Computed values

A sheet of NbWS4 was studied in r2SCAN, where its workfunction equals 6.04 eV.
Within PBE, GaZnHgSb2 (space group P2/m) is found to have a crystallographic density Dx of 7.205 g/cm³, a mean nearest-neighbour (NN) spacing of 2.880 Å, a lattice parameter a of 4.436 Å, a b of 4.248 Å, a unit-cell parameter c of 7.407 Å and a conventional-cell β of 107.0 °.
GdCo8Zn3 (space group R3m) was studied in PBE+U, where its formation energy equals 0.02 eV atom⁻¹.
C15 NaPt2 (space group Fd-3m) was studied in PBEsol, where its bulk elastic modulus equals 142 GPa.
Within PBE, Ni2PdCo (space group R3m) is found to have a mean density of states in a window of roughly ±0.2 eV centred on EF of 1.342 states/eV per atom, an average band velocity magnitude at EF of 2.745 10⁵ m/s, a spin polarization around the Fermi energy of -73.18 %, a maximum site-projected spin moment of 1.833 Bohr magnetons, a direction-averaged Drude plasma frequency of 6.036 eV and a ħω_p,ab of 6.321 eV.
Within AM05, NiCoO2 (space group P2/m) is found to have a net spin moment of 0.00 μ_B/atom.
AlInNSb (space group Cm) (-1% biaxial strain in the (010) plane) was studied in PBEsol, where its longest Al bond length in the first coordination shell equals 1.910 Å and its out-of-plane strain ε⊥ for the (010) orientation equals 0.703 %.
Ni5Pt (space group C2/m) was studied in PBEsol (remark: doubtful: it includes the strain energy of another functional's geometry), where its formation energy equals -0.01 eV atom⁻¹.
Ba2SnTiO6 (space group P4/mmm) was studied in HSE06, where its calculated Eg (direct) equals 3.366 eV.
hexagonal-diamond Ge (space group P6_3/mmc) was studied in LAK, where its calculated Eg (direct) equals 0.259 eV.
NiAs-type MoN (space group P6_3/mmc) (+4.5% uniaxial strain along [11-20]) was studied in PBE, where its mean density of states in a window of roughly ±0.2 eV centred on EF equals 0.487 states/eV per atom, its average band velocity magnitude at EF equals 6.611 10⁵ m/s, its strain energy per atom equals 26.46 meV per atom and its applied uniaxial stress (σ > 0 for tension) equals 18.09 GPa.
YBiSbO4Br (space group I4/mmm) was studied in PET-OMat-S (machine-learned potential), where its volume per atom equals 17.3 Å3/atom.
Within PW91, ScInAl2N4 (space group I-4) (-1% biaxial strain in the (001) plane) is found to have a calculated band gap Eg of 2.46 eV.
NiMo (space group P4/mmm) (+1.6% biaxial strain in the (001) plane, other dimensions held) was studied in WC, where its mean density of states in a window of roughly ±0.2 eV centred on EF equals 1.099 states/eV per atom and its average band velocity magnitude at EF equals 3.762 10⁵ m/s.
InAlN2 (space group P3m1) (+1% uniaxial strain along [0001]) was studied in PBE, where its strain energy per atom equals 0.974 meV per atom and its applied uniaxial stress (σ > 0 for tension) equals 2.618 GPa.
Within PBE, Sn2Mn (space group I4/mcm) (+1% uniaxial strain along [100]) is found to have a mean density of states in a window of roughly ±0.2 eV centred on EF of 0.554 states/eV per atom, a spin polarization around the Fermi energy of -22.99 %, a maximum site-projected spin moment of 2.381 Bohr magnetons, a strain energy per atom of 0.733 meV per atom and an applied uniaxial stress (σ > 0 for tension) of 1.404 GPa. Experimentally, unstrained Sn2Mn (I4/mcm) has an ordered moment of 2.33 μB (for Mn).
Pd (space group Fm-3m) (at 3 GPa) was studied in r2SCAN, where its lattice parameter a equals 3.891 Å, its crystallographic density Dx equals 11.99 g/cm³, its mean nearest-neighbour (NN) spacing equals 2.752 Å, its shortest Pd–neighbor distance in the first coordination shell equals 2.752 Å, its longest Pd bond length in the first coordination shell equals 2.752 Å and its (V − V0)/V0 equals -1.529 %. Measurements on Pd (Fm-3m) at ambient pressure find a density of 12.02 g/cm³ (wrought metal). Measurements on Pd (cubic, Fm-3m) at ambient pressure find a = 3.89 Å.
Al3InO6 (space group Cm) (on the lattice of InGa3O6) was studied in PBE, where its average electron effective mass equals 0.30 m_e.
ZrTiO4 (space group Cmmm) (+0.75% uniaxial strain along [001]) was studied in rigid-ion Morse (force field), where its strain energy per atom equals 0.683 meV per atom and its applied uniaxial stress (σ > 0 for tension) equals 2.509 GPa.
Within PBE+D3(BJ), CuSbCl2I2 (space group P3m1) (at 3 GPa) is found to have a lattice parameter a of 4.002 Å, a unit-cell parameter c of 10.99 Å, a crystallographic density Dx of 5.557 g/cm³ and a mean nearest-neighbour (NN) spacing of 2.757 Å.
GaAlAsP (space group Cm) (+3% uniaxial strain along [100]) was studied in PBEsol, where its volume per atom equals 21.8 Å3/atom.
Within GFN1-xTB (tight binding), SnGe2 (space group P-6m2) (+2% biaxial strain in the (0001) plane, other dimensions held) is found to have a strain energy per atom of 9.150 meV per atom and an average of the two in-plane principal stresses (tension taken as positive) of 2.642 GPa.
Within PBEsol, Ca3PBi (space group Pm-3m) is found to have a crystallographic density Dx of 3.881 g/cm³, a mean nearest-neighbour (NN) spacing of 2.903 Å, a lattice parameter a of 5.362 Å and an average nearest-neighbor distance at the 6-coordinate P site of 2.681 Å.
RhNiAl2 (space group P4/mmm) (+2.4% uniaxial strain along [001]) was studied in PBE, where its lattice parameter a equals 2.933 Å, its unit-cell parameter c equals 6.011 Å, its crystallographic density Dx equals 6.924 g/cm³, its mean nearest-neighbour (NN) spacing equals 2.544 Å, its shortest Rh–neighbor distance in the first coordination shell equals 2.596 Å and its longest Rh bond length in the first coordination shell equals 2.596 Å.
W4S7Te (space group P3m1) was studied in PET-OMAD-S+D3(BJ) (machine-learned potential), where its volume per atom equals 17.3 Å3/atom.
Within PBEsol, NiScSb (space group F-43m) (on the lattice of HoNiSb) (remark: without LO-TO splitting) is found to have a highest-frequency Γ mode without LO–TO splitting of 198 cm-1.
3C-SiC (space group F-43m) (-1% biaxial strain in the (001) plane) was studied in PET-MAD-S 1.6+D3(BJ) (machine-learned potential), where its volume per atom equals 10.1 Å3/atom. As measured, unstrained SiC (F-43m) has a volume of 10.35 Å³/atom (diffraction).
Cd2Pb3Se5 (space group C2/m) (+2% biaxial strain in the (001) plane) was studied in HSE06@PBE, where its calculated band gap Eg equals 0.93 eV.
Within PET-OMAD-S (machine-learned potential), Cu8HfSrGe2 (space group Cmmm) (-2.4% biaxial strain in the (010) plane, other dimensions held) is found to have a strain energy per atom of 15.56 meV per atom and an average of the two in-plane principal stresses (tension taken as positive) of -7.709 GPa.
Pb3S2Se (space group P-3m1) (-2% biaxial strain in the (0001) plane) was studied in WC, where its strain energy per atom equals 5.466 meV per atom and its average of the two in-plane principal stresses (tension taken as positive) equals -1.666 GPa.
Within PBEsol+U, an atomically thin sheet of CrCl3 (+3% biaxial strain in its plane) is found to have a net spin moment of 0.75 μ_B/atom.
NbTaC2 (space group P-6) was studied in PBEsol, where its mean density of states in a window of roughly ±0.4 eV centred on EF equals 0.528 states/eV per atom.